r²SCAN+D3(BJ)-ATM gives PAsO₄ (#63) an atomic volume of 12.0 A^3/atom. Experiment gives PAsO4 (Pnma) a volume of 12.71 Å³/atom (diffraction).
PBEsol predicts that SrGa₂Se₄ (#66) (+2.4% biaxial strain in (010), no Poisson relaxation) has a CBM effective mass of 0.38 m0.
MACE-MPA-0 (machine-learned potential) gives Fe9CoPd2 (P4/mmm) an elastic stiffness coefficient c44 of 109.2 GPa, a Voigt-Reuss-Hill Poisson ratio ν_VRH of 0.329, a polycrystalline longitudinal sound velocity of 5.668 km/s, a transverse elastic wave velocity in the polycrystal of 2.860 km/s and a Debye temperature Θ_D from the average sound velocity of 410.6 K.
PET-OMat-S (machine-learned potential) predicts that In₂GaNAs₂ (#44) has a lowest optical phonon frequency at Γ (imaginary shown as negative) of 46.26 cm⁻¹.
PBEsol predicts that tetragonal W₅Si₃ (-1% strain applied along the [001] axis) has a DOS within ~0.4 eV of E_F of 0.544 states/eV per atom, a strain-induced change in total energy of 1.657 meV/atom and a uniaxial stress σ (positive in tension) of -3.634 GPa.
PBEsol predicts that Si₃Sb₄ (#176) (+1.5% strain applied along the [1-100] axis) has a lattice constant c of 4.322 Å, a mass per unit volume of 4.284 g/cm³, an average nearest-neighbor distance of 2.626 Å, a d_min(Si–first shell) of 2.606 Å, a maximum first-shell Si–neighbour separation r_max of 2.664 Å and a mean transverse normal strain of -0.421 %.
PBEsol gives ZrCo₆Ge₃Si₃ (#187) a DOS within ~0.4 eV of E_F of 0.683 states/eV per atom.
PBEsol predicts that Nb3Ir3SnGeSi2 (Pm) has a ΔH_f of -0.37 eV atom⁻¹.
r²SCAN+rVV10 gives Mo₃ReS₅Se₃ (#6) a DOS within ~0.4 eV of E_F of 0.246 states/eV per atom.
PET-MAD-S 1.6 (machine-learned potential) gives RbTi₂CP (#99) a G_Hill of 15.98 GPa, an E_VRH of 43.19 GPa, an elastic stiffness coefficient c11 of 106.0 GPa, an elastic stiffness coefficient c12 of 58.23 GPa, an elastic stiffness coefficient c13 of 17.01 GPa and an elastic stiffness coefficient c33 of 66.54 GPa.
SevenNet-0 (machine-learned potential) predicts that TiIn (#123) (-0.75% strain applied along the [100] axis) has an atomic volume of 19.2 A^3/atom.
PBEsol predicts that tetragonal perovskite SrTaNO₂ has a calculated lowest direct band-gap energy E_dir of 0.824 eV. Experiment gives SrTaNO2 (I4/mcm) an optical gap of 2.1 eV (perovskite, powder, 298 K, diffuse reflectance onset).
PBE+D3(BJ) predicts that alpha-cristobalite SiO₂ has a calculated lowest direct band-gap energy E_dir of 5.615 eV. As measured, SiO2 (P42/mnm) has an optical gap of 8.75 eV (single crystal, 290 K, optical absorption threshold).
PBEsol gives In₂GaP₃ (#44) (-0.8% strain applied along the [010] axis) an orientationally averaged effective hole mass (harmonic average) of 0.150 m0, a strain-induced change in total energy of 0.509 meV/atom and a uniaxial stress σ (positive in tension) of -0.834 GPa.
r2SCAN gives Pb2Si2CGe3 (Pm) (on the lattice of Sn2Si2CGe3) a DOS within ~0.2 eV of E_F of 0.072 states/eV per atom.
PET-OMat-S (machine-learned potential) gives ordered Ta₀.₅Nb₀.₅Al₃ (#12) a K_0 of 126 GPa.